DFT results

| Compound | Symmetry | Case | experiment | Method | Result |
|---|---|---|---|---|---|
| CmAu | Pnma, no. 62 | - | - | r2SCAN | enthalpy of formation -0.81 eV per atom |
| La2N3U | Immm, no. 71 | - | - | r2SCAN | total magnetic moment per atom 0.00 μ_B/atom |
| zinc telluride (ZnTe) | Pm-3n, no. 223 | - | ZnTe (F-43m): band gap = 2.26 eV (298 K) | HSE06 | theoretical energy band gap 2.08 eV |
| BrClSr | Pnma, no. 62 | - | - | PBE | theoretical energy band gap 4.69 eV |
| chromium(II) phosphate (Cr3(PO4)2) | C2, no. 5 | - | - | r²SCAN+U | ρ_calc 3.88 g/cm^3; E_hull (compound itself excluded from the hull) 85 meV per atom |
| AgCl7Ta | C2/m, no. 12 | - | - | r²SCAN+rVV10 | maximum on-site magnetic moment 0.36 Bohr magnetons; magnetization 0.00 T; energy advantage of parallel spin alignment over the best alternative arrangement -9 meV per magnetic atom |
| strontium thioaluminate (SrAl2S4) | Cccm, no. 66 | - | - | PBE | V/N 24.1 Å3/atom |
| Sc4ZnGa | P4mm | - | - | r2SCAN | ρ_calc 4.07 g/cm^3; E_hull (compound itself excluded from the hull) 116 meV per atom; cohesive energy of the solid 3.69 eV per atom; electronic DOS g(EF) 0.61 per eV per atom |
| Ba2O7Se2 | P21/m, no. 11 | - | - | DD-r²SCANH with spin-orbit coupling | DD-r²SCANH direct–fundamental gap difference Eg,dir − Eg 0.04 eV |
| cobalt dioxide (CoO2) | R-3m, no. 166 | - | - | r²SCAN+U+rVV10 | ρ_calc 5.07 g/cm^3; E_hull (compound itself excluded from the hull) 199 meV per atom |
| potassium vanadium trifluoride (KVF3) | P63/m, no. 176 | - | - | PBE | enthalpy of formation -2.59 eV per atom |
| AgCl2Rb | P4/nmm, no. 129 | - | - | HSE06 under pressure (with r²SCAN+rVV10's cells and pressures) | volume deformation potential aV of the smallest direct HSE06 gap -1.92 eV |
| MgOsScSn | F-43m, no. 216 | - | - | r2SCAN | ρ_calc 8.70 g/cm^3; E_hull (compound itself excluded from the hull) 295 meV per atom; cohesive energy of the solid 4.41 eV per atom; electronic DOS g(EF) 0.49 per eV per atom |
| ordered Mg0.25Hg0.75Se | R3m, no. 160 | - | - | r²SCAN+rVV10 | V/N 28.2 Å3/atom |
| AcBr5Cs2 | Cmcm, no. 63 | - | - | PBE | total magnetic moment per atom 0.00 μ_B/atom |
| H7NdO5 | Pnma, no. 62 | - | - | a learned potential, on a structure that the potential relaxed and DFT didn't | V_MLIP (MLIP-relaxed geometry, not DFT-relaxed) 8.31 Å3/atom; MLIP formation energy (MLIP-relaxed structure, no DFT relaxation) -1.641 eV per atom; MLIP energy above competing phases (MLIP-relaxed structure, no DFT relaxation) 23 meV per atom |
| lanthanum iodide (LaI3) | I4/m, no. 87 | - | - | r2SCAN | total magnetic moment per atom 0.00 μ_B/atom |
| Cs3IO(IO3)2 | P1 | - | - | HSE06 | theoretical energy band gap 3.21 eV |
| AsFe3 | Pm-3m, no. 221 | - | - | r2SCAN | maximum on-site magnetic moment 2.92 Bohr magnetons; magnetization 1.97 T; magnitude of the spin polarisation P at the Fermi energy 20 %; energy advantage of parallel spin alignment over the best alternative arrangement 119.7 meV per magnetic atom |
| europium orthosilicate (Eu2SiO4) | C2/m, no. 12 | - | - | PBEsol | Hubbard-I f-to-conduction-band excitation energy 2.2 eV |
| FeGa3O6 | Cm, no. 8 | - | - | r2SCAN | enthalpy of formation -1.88 eV per atom |
| Na2NbO4Rb | I-42m, no. 121 | - | - | r2SCAN | V/N 16.8 Å3/atom |
| As4Fe6Ge2Na5 | Cm, no. 8 | - | - | r2SCAN | enthalpy of formation -0.23 eV per atom |
| epsilon-FeO(OH) | Pmn21 | - | - | HSE06 | theoretical Eg (direct) 3.29 eV |
| silicon diiodide (SiI2) | R-3, no. 148 | - | - | r²SCAN+D4 | V/N 42.5 Å3/atom |
| Be2MgN2 | P-3m1, no. 164 | - | - | HSE06 | theoretical Eg (direct) 6.63 eV; ρ_calc 3.11 g/cm^3; E_hull (compound itself excluded from the hull) -96 meV per atom |
| AuCaCuGa2 | P4/nmm, no. 129 | - | - | r2SCAN | enthalpy of formation -0.48 eV per atom |
| HfLa2O6Zn | P21/c, no. 14 | - | - | r²SCANh | V/N 13.2 Å3/atom |
| CrMn3RbS4 | P2, no. 3 | - | - | r2SCAN | total magnetic moment per atom 0.00 μ_B/atom |
| AlSi2O5(OH) | P1 | no spin | AlSi2O5(OH) (pyrophyllite, P-1): density = 2.85 g/cm³ | r²SCAN+D4 | ρ_calc 2.25 g/cm^3 |
| monoclinic Cu2S3Si | - | - | band gap = 2.56 eV (powder) | HSE06 | theoretical Eg (direct) 2.48 eV |
| lithium tetracyanoborate (LiBC4N4) | P-43m, no. 215 | - | - | G0W0 from r²SCAN | minimum over k of Ec(k) − Ev(k) in r2SCAN-based G0W0 10.92 eV; minimum direct gap minus fundamental gap from G0W0 on top of r2SCAN 0.13 eV |